First-principles data

HISS+SOC run on MgCu2SiSe4 in Pmn2_1, no. 31, uniaxial strain ∥ [010]: +1.2% finished: calculated band gap = 2.56 eV
r2SCAN0 run on K2BaSrI6 in R3, -0.5% biaxial strain in the (0001) plane finished: calculated band gap = 6.12 eV
HSE06 hybrid DFT run on AlB2-type HfB2 in P6/mmm finished: calculated band gap = 0.00 eV; vs measured: band gap = 0 eV (a metal, no gap)
optPBE-vdW run on MgNi2AuN in P4/mmm, no. 123 finished: calculated band gap = 0.00 eV
revTPSS run on ordered NbSe0.75S0.25 in P-6m2, no. 187 finished: calculated band gap = 0.00 eV
HSE06 hybrid DFT run on Mg2CdO3 in C2/c finished: calculated band gap = 3.11 eV
r2SCAN+rVV10 run on SrCaGe2Se4 in P2/m, no. 10 finished: calculated band gap = 1.60 eV
r2SCAN meta-GGA run on O3-NaCoO2 in R-3m, no. 166 finished: calculated band gap = 1.72 eV
RS-DDH run on Mg4NbPN6 in Cm, no. 8 finished: calculated band gap = 4.02 eV
HSE06 hybrid DFT run on SnHfSi2O7 in C2, no. 5 finished: calculated band gap = 4.18 eV
HSE06 hybrid DFT run on In3SbTe2 in I4/mmm, no. 139 finished: calculated band gap = 0.00 eV
PBEsol+D3(BJ) run on KHI2 in I4/mcm, +3% biaxial strain in the (001) plane, other dimensions held finished: calculated band gap = 3.80 eV
revTPSS run on Pb2Ge3 in C2/m, no. 12, in the Sn2Ge3 lattice finished: calculated band gap = 0.00 eV
HSE06+D3(BJ) run on Zr3TiP2S4 in Pm, no. 6 finished: calculated band gap = 0.00 eV
HSE12s run on CuHg2BS4 in I-4, no. 82 finished: calculated band gap = 1.42 eV
HSE06 hybrid DFT run on Cu10InSn in C2/m finished: calculated band gap = 0.00 eV
HSE12s run on Rb2KTeH in P4/mmm, no. 123 finished: calculated band gap = 3.15 eV
HSE12s+SOC run on Cs2PtS2 in Immm, no. 71 finished: calculated band gap = 2.41 eV
HSE06 hybrid DFT run on CdPd2Cu in Fm-3m finished: calculated band gap = 0.00 eV
HSE06 hybrid DFT run on MgAlIn2 in I-4m2, no. 119, (001) in-plane biaxial strain of +3% finished: calculated band gap = 0.00 eV
r2SCAN+rVV10 run on LaNiCuGa in R3m, no. 160, uniaxial strain ∥ [1-100]: +3% finished: calculated band gap = 0.00 eV
HSE06 hybrid DFT run on B1 CrC, (110) in-plane biaxial strain of +1.6% finished: calculated band gap = 0.00 eV
HISS run on MnPd5 in P-62m (remark: not the ground state) finished: calculated band gap = 0.00 eV
revPBE0 run on Cd2Zn4S2TeSe3 in C2, no. 5 finished: calculated band gap = 2.64 eV
r2SCAN meta-GGA run on CsKScBiS4 in P2/m finished: calculated band gap = 2.18 eV
HSE06 hybrid DFT run on ordered AgTe0.25S1.75 in P1, no. 1, +3.6% biaxial (001) strain at constant perpendicular cell length finished: calculated band gap = 2.45 eV
DFT (PBEsol) run on β-PtO2, [001] axis strained by -4.5%, remaining dimensions unchanged finished: calculated band gap = 0.86 eV; vs measured: PtO2 (P-3m1): band gap = 1.3 eV (film, optical)
HSE06 hybrid DFT run on Na2AgInSe2 in P-6m2, no. 187, in the Na2AgAuSe2 lattice finished: calculated band gap = 0.00 eV
r2SCAN+SOC run on Ta2W in I4/mmm, no. 139 finished: calculated band gap = 0.00 eV
r2SCAN meta-GGA run on Ca4LaB3O10 in Cm, no. 8, pressurized to 10 GPa finished: calculated band gap = 5.32 eV
r2SCAN+SOC run on CuSnBi in F-43m, no. 216, pressurized to 3 GPa finished: calculated band gap = 0.00 eV
HSE06 hybrid DFT run on In2AlPSb2 in Imm2, no. 44 finished: calculated band gap = 0.70 eV